First-principles data

Q: What does PBEsol+SOC give for LiGaMn2O6 [R3] (spins alternating (0001) planes)?
A: The net magnetic moment is 0.00 μB per atom.

Q: What does DFT-PBEsol give for hexagonal AgCu$_{3}$ [P6$_{3}$/mmc, No. 194]?
A: The calculated band gap is 0.00 eV.

Task: estimate the DFT-PBEsol result for orthorhombic BaGa$_{4}$O$_{7}$ [Pmn2$_{1}$, No. 31].
Answer: volume 14.2 Å³ per atom

Q: What does DFT-r2SCAN give for tetragonal Ge$_{2}$RuTi$_{2}$ [P4/mbm, No. 127]?
A: The density of states within about 0.2 eV of the Fermi level is 0.528 states/eV per atom, the shear modulus (Hill average) is 91.37 GPa, the Young's modulus (Hill average) is 232.3 GPa, the elastic constant C11 is 295.1 GPa, the elastic constant C12 is 155.5 GPa and the elastic constant C13 is 108.5 GPa.

Experiment gives unstrained AlFe3 (D03, Fm-3m) an ordered moment of 1.46 μB (for Fe, Fe1 site). Experiment gives unstrained AlFe3 (AlFe3-type ordered, Fm-3m) a magnetic anisotropy constant of -0.019 MJ/m³ (80 K, K1, annealed, ordered).
Q: What does DFT (LDA) give for D03 AlFe$_{3}$ (+2% biaxial strain in the (111) plane)?
A: The density of states within about 0.2 eV of the Fermi level is 1.102 states/eV per atom, the mean Fermi velocity is 1.936 10⁵ m/s, the spin polarisation near the Fermi level is 0.44 %, the largest spin moment on one atom is 2.216 μB, the magnetocrystalline anisotropy (positive for an easy axis) is -0.011 meV/atom and the magnetocrystalline anisotropy per volume (positive for an easy axis) is -0.166 MJ/m³.

Task: estimate the DFT-PBEsol result for 2H-Se$_{2}$W.
Answer: mean electron effective mass 0.49 electron masses

Experimentally, unstrained CeCoGeH (P4/nmm) has a = 4.04, c = 7.735 Å.
Q: What does DFT-r2SCAN give for tetragonal CeCoGeH [P4/nmm, No. 129] (-2.4% biaxial strain in the (110) plane)?
A: The lattice constant a is 3.951 Å, the lattice constant c is 7.247 Å, the density is 8.011 g/cm³, the mean distance to the nearest neighbour is 2.344 Å, the shortest distance from Co to its first shell of neighbours is 2.340 Å and the longest distance from Co to its first shell of neighbours is 2.340 Å.

Task: estimate the MS1 result for MnP-type AsMo [Pnma, No. 62] (-1% biaxial strain in the (001) plane).
Answer: density of states within about 0.2 eV of the Fermi level 0.505 states/eV per atom

Q: What does DFT-PBEsol give for monoclinic GaLa$_{2}$NiO$_{6}$ [C2/m, No. 12] (spins ferromagnetic)?
A: The formation energy is -2.51 eV per atom.

Q: What does PET-MAD-S 1.6 (machine-learned potential) give for tetragonal Cu$_{3}$Pt$_{2}$ [I4/mmm, No. 139]?
A: The volume is 13.1 Å³ per atom.

Task: estimate the MACE-MPA-0 (machine-learned potential) result for trigonal Ba$_{3}$CaO$_{9}$Sn$_{2}$ [P$\bar{3}$m1, No. 164].
Answer: formation energy -2.29 eV per atom

Q: What does HSE06+D3(BJ) give for trigonal Pt$_{2}$Se$_{3}$Te$_{3}$Ti [P31m, No. 157] (-1.2% biaxial strain in the (0001) plane)?
A: The calculated band gap is 0.67 eV.